Simulation summary

We ran DFT-HSE06 on α-CaSiN2 and found that its atomic volume is 12 A^3/atom. As measured, it has a volume of 12.11 Å³/atom (150 K, diffraction).
When InTe in Fm-3m is calculated with BEEF-vdW, the atomic volume is 32 A^3/atom. As measured, it has a volume of 29.22 Å³/atom (diffraction).
When half-Heusler TiCoSb is calculated with DFT-HSE06, the E_form is -0.5 eV atom⁻¹.
We ran DFT-HSE06 on Sr3Ga3TaSi2O14 in P321 and found that its computed min. direct gap is 5.90 eV.